DFT results

tetragonal ErNi₂Ge₂ in No. 139
functional: r2SCAN
shear modulus G: 53 GPa
Young's modulus: 141 GPa

rhombohedral Mg₂MnWO₆ in No. 146
functional: r2SCAN
shear modulus G: 69 GPa
Young's modulus: 179 GPa

orthorhombic IrSbS in No. 29
functional: r2SCAN
shear modulus G: 98 GPa
Young's modulus: 242 GPa

cubic ordered CdTe₀.₇₅Se₀.₂₅ in No. 215
functional: r²SCAN+rVV10
shear modulus G: 14 GPa
Young's modulus: 37 GPa

cubic Ti₁₅VN₁₆ in No. 229
functional: r2SCAN
shear modulus G: 202 GPa
Young's modulus: 493 GPa

Sr4Se3 in R-3m
functional: r²SCAN+rVV10
shear modulus G: 19 GPa
Young's modulus: 49 GPa

orthorhombic KGeON in No. 29
functional: r²SCAN+rVV10
shear modulus G: 38 GPa
Young's modulus: 99 GPa

monoclinic La₃Si₂O₇Cl₃ in No. 4
functional: r2SCAN
shear modulus G: 45 GPa
Young's modulus: 114 GPa

LiMgPd2 in Fm-3m
functional: r2SCAN
shear modulus G: 43 GPa
Young's modulus: 113 GPa

tetragonal Cu₂HgSiTe₄ in No. 111
functional: r²SCAN+rVV10
shear modulus G: 21 GPa
Young's modulus: 57 GPa

HfZr2N in Cmc21
functional: LDA
shear modulus G: 73 GPa
Young's modulus: 188 GPa

orthorhombic Hf₂Zr₃In₃ in No. 71
functional: r2SCAN
shear modulus G: 47 GPa
Young's modulus: 122 GPa

trigonal BiSbTe in No. 156
functional: r²SCAN+rVV10
shear modulus G: 22 GPa
Young's modulus: 56 GPa

tetragonal WGe₂ in No. 139
functional: r2SCAN
shear modulus G: 154 GPa
Young's modulus: 365 GPa

rhombohedral Ti₂CH in No. 166
functional: r2SCAN
shear modulus G: 62 GPa
Young's modulus: 165 GPa

cubic RbTaO₃ in No. 221
functional: r2SCAN
shear modulus G: 138 GPa
Young's modulus: 339 GPa

tetragonal ordered Mg₀.₈Cd₀.₂Se in No. 82
functional: r²SCAN+rVV10
shear modulus G: 17 GPa
Young's modulus: 45 GPa

trigonal Sc₂TiN₃ in No. 164
functional: r2SCAN
shear modulus G: 186 GPa
Young's modulus: 444 GPa

orthorhombic LiTiVO₄ in No. 74
functional: r²SCAN+U
shear modulus G: 72 GPa
Young's modulus: 183 GPa

cubic ordered Ga₀.₇₅Al₀.₂₅Sb in No. 215
functional: r2SCAN
shear modulus G: 34 GPa
Young's modulus: 84 GPa

orthorhombic Ca₄Cu₃Al in No. 25
functional: r2SCAN
shear modulus G: 16 GPa
Young's modulus: 43 GPa

hexagonal MoN in No. 194
functional: PBEsol
shear modulus G: 232 GPa
Young's modulus: 579 GPa
measured: MoN (P63mc): shear modulus 190 GPa (ultrasonic sound velocities)

rhombohedral ZrTi₂Ni₉ in No. 166
functional: r2SCAN
shear modulus G: 95 GPa
Young's modulus: 247 GPa

triclinic Cs₂Li₂TiO₄ in No. 2
functional: r2SCAN
shear modulus G: 19 GPa
Young's modulus: 49 GPa

Y4AgSe3 in R-3m
functional: r²SCAN+rVV10
shear modulus G: 40 GPa
Young's modulus: 103 GPa

hexagonal Zr₅Sn₃N in No. 193
functional: r2SCAN
shear modulus G: 75 GPa
Young's modulus: 188 GPa

LaCu3 in Pnma
functional: r2SCAN
shear modulus G: 22 GPa
Young's modulus: 62 GPa

tetragonal GdCoIn₅ in No. 123
functional: r2SCAN
shear modulus G: 41 GPa
Young's modulus: 104 GPa

orthorhombic GaSe in No. 58
functional: r2SCAN
shear modulus G: 15 GPa
Young's modulus: 41 GPa

hexagonal LaCo₄B in No. 191
functional: PBEsol
shear modulus G: 68 GPa
Young's modulus: 180 GPa

cubic SnS₂ in No. 227
functional: r2SCAN
shear modulus G: 30 GPa
Young's modulus: 73 GPa

monoclinic Gd₃LuTa₁₂O₃₆ in No. 8
functional: r2SCAN
shear modulus G: 90 GPa
Young's modulus: 224 GPa